DFT results

alpha-cristobalite silica (P4₁2₁2) was studied in Tersoff (force field), where its average volume per atom equals 15.3 A^3/atom. Measurements on it find a volume of 14.35 Å³/atom (diffraction).
monoclinic In₅GaP₃As₃ (Cm) was studied in SCAN, where its average volume per atom equals 25.9 A^3/atom.